DFT-PBEsol gives Ba2BiTaO6 (space group C2/m) (+1.5% biaxial strain in the (010) plane) a cell volume per atom of 15.8 Å^3/atom.
r2SCAN+D3(BJ) predicts that W3ZrS6Te2 (space group No. 44) (+1% uniaxial strain along [001]) has a cell volume per atom of 21.1 Å^3/atom.
PET-OMat-S (machine-learned potential) gives Ge3Si2C (space group Cm) (+2% biaxial strain in the (001) plane) a cell volume per atom of 18.4 Å^3/atom.
rev-vdW-DF2 predicts that HfClI3 (space group No. 186) has a cell volume per atom of 43.5 Å^3/atom.
DFT (r2SCAN) predicts that NbZr2N (space group No. 71) has a cell volume per atom of 17.3 Å^3/atom.
DFT (LDA) predicts that SrWF6 (space group No. 149) has a cell volume per atom of 15.7 Å^3/atom.
vdW-DF-C09 predicts that cubic BaZrO3 (space group Pm-3m) (-3% biaxial strain in the (110) plane) has a cell volume per atom of 14.1 Å^3/atom. Measurements on unstrained BaZrO3 (Pm-3m) find a volume of 14.73 Å³/atom (diffraction).
rev-vdW-DF2 gives SbS2 (space group No. 12) (started as C2) a cell volume per atom of 23.4 Å^3/atom.
PET-OMat-S (machine-learned potential) gives Hf2Ti4AuSb (space group No. 6) a cell volume per atom of 18.6 Å^3/atom.
DFT-PBEsol predicts that Fe2PtNi3 (space group No. 166) has a cell volume per atom of 11.5 Å^3/atom.
PET-OMat-S (machine-learned potential) gives MoCoGaC (space group No. 187) a cell volume per atom of 12.0 Å^3/atom.
DFT (r2SCAN) predicts that Ni3InSnS2 (space group No. 166) has a cell volume per atom of 16.0 Å^3/atom.
HSEsol gives TaPt3 (space group No. 139) a cell volume per atom of 15.2 Å^3/atom. Experiment gives TaPt3 (Pmmn) a volume of 15.39 Å³/atom (diffraction).
r2SCAN+rVV10 predicts that PtVMoS6 (space group Cm) has a cell volume per atom of 17.8 Å^3/atom.
r2SCAN+rVV10 gives MoAl5 (space group No. 150) a cell volume per atom of 15.1 Å^3/atom. In the lab, MoAl5 (P321) shows a volume of 15.45 Å³/atom (diffraction).
BEEF-vdW predicts that Pt2PbSi2 (space group No. 194) has a cell volume per atom of 19.9 Å^3/atom.
PET-MAD-S 1.6 (machine-learned potential) predicts that InGa3Al4As8 (space group C2) (at 1.5 GPa) has a cell volume per atom of 23.0 Å^3/atom.
DFT-PBEsol gives BaNdMn2O5 (space group No. 123) a cell volume per atom of 12.6 Å^3/atom.
MACE-MPA-0 (machine-learned potential) predicts that Mg4La4BiAs3O2 (space group No. 38) has a cell volume per atom of 21.7 Å^3/atom.
SCAN+rVV10 predicts that Ni2CuSb (space group No. 123) has a cell volume per atom of 12.8 Å^3/atom.
rev-vdW-DF2 gives NbSnS4 (space group No. 59) a cell volume per atom of 21.5 Å^3/atom.
DFT-PBEsol predicts that Sr2Ca2Bi2Se (space group No. 139) (at 2 GPa) has a cell volume per atom of 33.1 Å^3/atom.
PET-OMAD-S (machine-learned potential) predicts that LaRuC2 (space group No. 38) has a cell volume per atom of 14.9 Å^3/atom.
DFT (r2SCAN) predicts that LiGaS2 (space group P-4m2) has a cell volume per atom of 19.7 Å^3/atom. When LiGaS2 (Pna21) is measured, the volume is 20.01 Å³/atom (diffraction).
DFT (r2SCAN) predicts that Ag3PO4 (space group P-43n) (+1.5% biaxial strain in the (001) plane) has a cell volume per atom of 13.8 Å^3/atom. Measurements on unstrained Ag3PO4 (P-43n) find a volume of 13.68 Å³/atom (diffraction).
DFT (r2SCAN) gives Rb2CdPb (space group No. 63) a cell volume per atom of 43.1 Å^3/atom.
TM predicts that Mg2RuIn (space group No. 194) has a cell volume per atom of 19.1 Å^3/atom.
rev-vdW-DF2 predicts that Ga2SeS (space group R3m) (R3m order with 50% unlike pairs) has a cell volume per atom of 23.5 Å^3/atom.
DFT-PBEsol gives HfNb3Si2Ge2 (space group No. 6) a cell volume per atom of 16.1 Å^3/atom.
OFR2 gives rock-salt niobium monocarbide (space group No. 225) a cell volume per atom of 11.2 Å^3/atom. As measured, it has a volume of 11.16 Å³/atom (diffraction).
hybrid DFT (HSE06) predicts that Be2Zn3S5 (space group No. 160) (-1.2% uniaxial strain along [0001]) has a cell volume per atom of 17.6 Å^3/atom.
DFT (r2SCAN) predicts that LiMgAu8Zn2Ga4 (space group No. 139) has a cell volume per atom of 16.2 Å^3/atom.